Calculated properties

Crystal, Symmetry, System, Method, Remark, Result, measured
Ba3(BO3)As, P63/mmc, C on As's site, r2SCAN with HSE06 band edges, -, ZPL energy for electron capture by the 0 charge state 0.93 eV; lattice relaxation energy for electron capture by the 0 charge state 0.52 eV; average phonon energy for electron capture in charge state 0 26 meV; lower bound on the Huang–Rhys factor S for electron capture in charge state 0 20.1; classical activation energy for non-radiative electron capture by a centre of charge 0 0.08 eV; luminescence peak if a centre of charge 0 captures an electron radiatively 0.41 eV, -
"cubic InP(100)/cubic CuBr(100) interface, coincidence cell 2", -, -, r2SCAN+rVV10 with dielectric-dependent hybrid r2SCAN band edges, not checked against measurements, valence-band offset (InP minus CuBr) -0.09 eV, -
Mg4TiN4, No. 2, native nitrogen interstitial (N_{i}), r2SCAN with HSE06 band edges, -, (+2/+1) thermodynamic transition level above the valence band edge 0.81 eV, -
AgPdTeO6, No. 163, -, DFT (r2SCAN), -, magnetic ordering (Curie) temperature 157 K; mean-field ordering temperature 199 K; Curie-Weiss temperature θ_CW 199 K; spin wave stiffness D 442 meV Å²; exchange stiffness coefficient 1.6 pJ/m, -
ZrFe2 deposited on AlGaN2(10-10), -, -, DFT (r2SCAN), -, γ_int 0.74 J m⁻², -
titanite-type CaGe2O5, No. 15, "germanium vacancy (VGe), site multiplicity 4, Wyckoff letter e, coordinates 0 0.69 0.25", r2SCAN with HSE06 band edges, -, number of unpaired electrons in the +4 charge state 4, -
Ca2IrSi3, No. 69, 193Ir Mössbauer effect, DFT (r2SCAN), -, electric quadrupole splitting at the iridium nucleus 5.78 mm/s; main component V_zz of the EFG tensor at Ir 37.5 ×10²¹ V/m²; EFG asymmetry parameter η at the Ir site 0.01, -
Ca2PtSi2, No. 12, -, DFT (r2SCAN), -, main component V_zz of the EFG tensor at Pt 22.0 ×10²¹ V/m²; EFG asymmetry parameter η at the Pt site 0.27, -
Ca2AgAu2Zn, No. 72, -, DFT (r2SCAN), -, main component V_zz of the EFG tensor at Au -3.20 ×10²¹ V/m²; EFG asymmetry parameter η at the Au site 0.72; unsigned quadrupole coupling constant (QCC) of Au 42.3 MHz; frequency of the uppermost Au NQR line 22.9 MHz, -
Ruddlesden–Popper Sr3Ti2O7, No. 139, geometry optimized with r2SCAN, "G0W0 and the Bethe-Salpeter equation, for the lowest exciton, which may be dark or indirect", "estimated for the indirect exciton, with the direct one at 3.65 eV", calculated optical gap E_opt 3.32 eV, "band gap = 3.44 eV (powder, 295 K, diffuse reflectance)"
Y3AuZn, No. 63, 197Au Mössbauer effect, DFT (r2SCAN), -, electric quadrupole splitting at the gold nucleus 0.20 mm/s; main component V_zz of the EFG tensor at Au 1.80 ×10²¹ V/m²; EFG asymmetry parameter η at the Au site 0.54, -
FePS, P21/c, electrons, HSE06+SOC, -, absolute Seebeck coefficient S(T = 300 K) at doping level N = 1e+18 cm⁻³ -607 uV/K; absolute Seebeck coefficient S(T = 300 K) at doping level N = 1e+19 cm⁻³ -409 uV/K; absolute Seebeck coefficient S(T = 300 K) at doping level N = 1e+20 cm⁻³ -218 uV/K; absolute Seebeck coefficient S(T = 300 K) at doping level N = 1e+21 cm⁻³ -73 uV/K, -
Li2Ti6O13, C2/m, "Al on Ti's site, site 4i at 0.23 0 0.77", r2SCAN with HSE06 band edges, further charges may be stable, number of unpaired electrons in the -1 charge state 0.00, -
RuIrO4, No. 65, -, DFT (r2SCAN), -, main component V_zz of the EFG tensor at Ir -14.0 ×10²¹ V/m²; EFG asymmetry parameter η at the Ir site 0.79, -
V2FePd6, Fmmm, -, r2SCAN+SOC, -, μ_orb of V (spins ∥ c) 0.011 Bohr magnetons; μ_orb of Fe (spins ∥ c) 0.034 Bohr magnetons; V orbital moment for magnetization along the a axis 0.020 Bohr magnetons; Fe orbital moment for magnetization along the a axis 0.035 Bohr magnetons, -
Sn4S5, No. 87, -, r2SCAN+rVV10, -, one-dimensional rms displacement of Sn atoms at 298 K 0.112 angstrom; one-dimensional rms displacement of S atoms at 298 K 0.125 angstrom, -
LaPd2Pt, No. 123, -, DFT (r2SCAN), -, main component V_zz of the EFG tensor at Pt -24.6 ×10²¹ V/m²; EFG asymmetry parameter η at the Pt site 0.00, -
NaBaBi, No. 189, -, HSE06+SOC, -, undoped thermopower at 300 K with ∇T along c -16 uV/K, -
Bi2W2O9, No. 60, antisite tungsten on the bismuth sublattice (WBi), r2SCAN with HSE06 band edges, further charges may be stable, zero-phonon line energy E_ZPL for capture of a hole by the defect with charge +2 2.72 eV; classical barrier for nonradiative hole capture in charge state +2 1.34 eV; PL band maximum ħω_max for radiative capture of a VBM hole in charge state +2 1.99 eV, -
RbHgInI4, No. 12, -, r2SCAN+rVV10, -, unsigned quadrupole coupling constant (QCC) of Hg 38.1 MHz; frequency of the uppermost Hg NQR line 19.1 MHz, -
Cu2AuSbS4, I-42m, electrons, HSE06+SOC, -, absolute Seebeck coefficient S(T = 900 K) at doping level N = 1e+18 cm⁻³ -119 uV/K; absolute Seebeck coefficient S(T = 900 K) at doping level N = 1e+19 cm⁻³ -208 uV/K; absolute Seebeck coefficient S(T = 900 K) at doping level N = 1e+20 cm⁻³ -164 uV/K, -
Y4NiSb, No. 11, -, DFT (r2SCAN), -, unsigned quadrupole coupling constant (QCC) of Sb 132 MHz; frequency of the uppermost Sb NQR line 39.6 MHz, -
glassy Te0.76Sb0.18Se0.06, -, -, r2SCAN with HSE06's shift, -, calculated Tauc optical gap 0.796 eV; n (λ = 1550 nm) 4.511, -
Ta5Co8, No. 166, -, r2SCAN+SOC, -, magnetocrystalline anisotropy energy per unit volume 0.61 MJ/m³; magnetic anisotropy energy (MAE) 0.33 meV per magnetic atom, -
AgSbF6, No. 206, "nickel-on-antimony substitution (NiSb), under the most favorable growth conditions for the defect", r2SCAN with HSE06 band edges, further charges may be stable, formation energy with the Fermi level at midgap -0.32 eV, -
CrRh6Al, No. 123, -, r2SCAN+SOC, -, magnetocrystalline anisotropy energy per unit volume 0.32 MJ/m³; magnetic anisotropy energy (MAE) 0.22 meV per magnetic atom, -
LiTlHg2Br6, C2/c, -, r2SCAN+rVV10, -, main component V_zz of the EFG tensor at Hg 13.3 ×10²¹ V/m²; EFG asymmetry parameter η at the Hg site 0.35; unsigned quadrupole coupling constant (QCC) of Hg 125 MHz; frequency of the uppermost Hg NQR line 63.7 MHz, -
Sr3SnTe4, No. 123, -, r2SCAN+rVV10 shifted to the HSE06 gap, -, 589 nm refractive index 2.46, -
Ba2GaNbO6, Fm-3m, "Ga on Nb's site, in the growth that favours it most", r2SCAN with HSE06 band edges, -, formation energy in the -1 charge state with the Fermi level at the valence band maximum 4.05 eV; formation energy in the -2 charge state with the Fermi level at the valence band maximum 5.18 eV, -
BaAgAu2In, No. 119, 197Au Mössbauer effect, DFT (r2SCAN), -, electric quadrupole splitting at the gold nucleus -2.19 mm/s; main component V_zz of the EFG tensor at Au -19.6 ×10²¹ V/m²; EFG asymmetry parameter η at the Au site 0.57, -
KCu2NbSe4, No. 40, "selenium vacancy (VSe), on the 4b lattice site at 0.25, 0.29, 0.49", DD-RSH-CAM, further charges may be stable, (+1/0) thermodynamic transition level above the valence band edge 1.33 eV; donor ionization energy (+1/0) 1.40 eV; acceptor ionization energy (0/−1) 2.59 eV; (0/−1) thermodynamic transition level below the conduction band edge 0.14 eV, -
antifluorite-structured Li2O(111) with a Sb(0001) overlayer, -, -, r2SCAN+rVV10, -, interface distance d_int 2.88 angstrom, -